Calculated properties

Formula  Symmetry  Case  Theory  Remark  Result  experiment
ordered Zn₀.₅Cd₀.₅S₀.₂₅Se₀.₅Te₀.₂₅  Amm2  -  BEEF-vdW  -  mean electron effective mass 0.07 electron masses  -
In₃N₇Sc₄  R3m  -4.5% strain along the [0001] axis, no transverse cell relaxation  BEEF-vdW  -  energy relative to the unstrained cell 28.74 meV/atom; uniaxial stress, positive in tension -16.79 GPa  -
LaPdCuZn  R3m  -  SevenNet-l3i5 (machine-learned potential)  -  lowest optical phonon at the zone centre (negative if imaginary) 77.46 cm⁻¹  -
TiO  P-62m  -  r²SCAN  -  lattice constant a 4.980 Å; lattice constant c 2.865 Å; density 5.169 g/cm³; mean distance to the nearest neighbour 2.008 Å; mean distance from Ti to its 3 nearest neighbours 2.052 Å  a = 4.994, c = 2.877 Å (single crystal, X-ray diffraction); TiO (phase not stated): density 4.888 g/cm³ (298 K)
SiGe3  R-3m  -  MACE-MPA-0 (machine-learned potential)  -  volume 22.6 Å³ per atom  -
NiSnTe₂  R3̄m  -  MACE-MPA-0 (machine-learned potential)  -  bulk modulus 59 GPa  -
F₆SiTl₂  Fm3̄m  keeping the Cs₂SiF₆ lattice  B3PW91  -  calculated smallest direct gap 6.875 eV  -
L12 NiPt₃  Pm3̄m  shear strain of +2.25% between the [110] and [001] directions  HSE06  doubtful  spin polarisation near the Fermi level 7.57 %  -
Ra₂Rb₂S₃  C2/m  -  HSE06  -  formation energy -1.62 eV per atom  -
Al₄AsN₂P  I4̄2m  -  HSE06  -  volume 15.2 Å³ per atom  -
CaHfSb₂  R3m  -  r²SCAN  -  density of states within about 0.2 eV of the Fermi level 0.226 states/eV per atom; mean Fermi velocity 5.538 10⁵ m/s  -
cubic antiperovskite OSnSr₃  -  -  HISS+SOC  -  calculated band gap 0.21 eV  -
Y3GaO  Pm-3m  -  MACE-MPA-0 (machine-learned potential)  -  lowest optical phonon at the zone centre (negative if imaginary) 120.3 cm⁻¹  -
8H-SZn  -  +1.6% (112̄0) biaxial strain, out-of-plane dimension fixed  vdW-DF-C09  -  calculated band gap 2.04 eV  unstrained SZn (8H, P63mc): band gap 3.83 eV
CuGaHg₂Te₄  I4̄  -  PET-OMat-S (machine-learned potential)  -  shear modulus (Hill average) 17.65 GPa; Young's modulus (Hill average) 46.11 GPa; elastic constant C11 54.52 GPa; elastic constant C12 34.18 GPa; elastic constant C13 31.80 GPa; elastic constant C33 52.87 GPa  -
Sc6Sn2SiTe3  C2/m  -  AM05  -  calculated band gap 0.00 eV  -
AlMoNi₂  P4/mmm  -  LDA  -  formation energy -0.36 eV per atom  -
YAgAs  P-6m2  -  PET-OMat-S (machine-learned potential)  -  formation energy -0.68 eV per atom  -
BaOTeZn  Cmcm  -  DSH  -  calculated smallest direct gap 2.923 eV  -
BaMnZnF6  P312  -  r²SCAN  -  lowest optical phonon at the zone centre (negative if imaginary) 55.41 cm⁻¹  -
CaO₃V  Cmcm  -  HSE06  -  net magnetic moment 0.20 μB per atom  -
Ga4In2N4SbP  Cm  -  optB86b-vdW  -  density of states within about 0.4 eV of the Fermi level 0.205 states/eV per atom  -
AcAlO₄Sr  I4mm  -  r²SCAN  -  mean electron effective mass 0.54 electron masses  -
Bi₂Fr₂Ga₂O  C2/m  -  r2SCAN+D3(BJ)  doubtful: the gap is so narrow that the bands may be inverted  hole mass (harmonic mean over directions) 0.968 m_e  -
Be₃MgTe₄  P4̄3m  -  r²SCAN  -  lowest optical phonon at the zone centre (negative if imaginary) 82.59 cm⁻¹  -
LuN₄Sc₃  P4/mmm  -  PET-OMAD-S (machine-learned potential)  -  elastic constant C44 155.8 GPa; Poisson's ratio (Hill average) 0.176; longitudinal speed of sound in a polycrystal 7.860 km/s; transverse speed of sound in a polycrystal 4.928 km/s; elastic Debye temperature 714.9 K  -
ordered AlSb₀.₇₅P₀.₂₅  P4̄3m  -  PET-OMat-S (machine-learned potential)  -  highest zone-centre vibration of the computed cell 349.8 cm⁻¹  -
ordered Ti₀.₅Hf₀.₅S₀.₅Se₁.₅  P3m1  -  BEEF-vdW  -  density of states within about 0.2 eV of the Fermi level 0.155 states/eV per atom  -
AgAu₂In₂Sn  P4̄m2  (001) plane strained biaxially by -0.75%  WC  -  density of states within about 0.2 eV of the Fermi level 0.330 states/eV per atom  -
ordered Sn₀.₆Si₀.₂Ge₀.₂  R3m  -  PET-OMAD-S (machine-learned potential)  -  bulk modulus 49 GPa  -
AcHgIO₆  P312  (0001) plane strained biaxially by -3%  r²SCAN  -  calculated band gap 2.22 eV  -
ordered SbN₂Se₁.₅S₀.₅  Cm  -  rVV10  doubtful: the cell may not be fully relaxed  highest zone-centre vibration of the computed cell 2305 cm⁻¹  -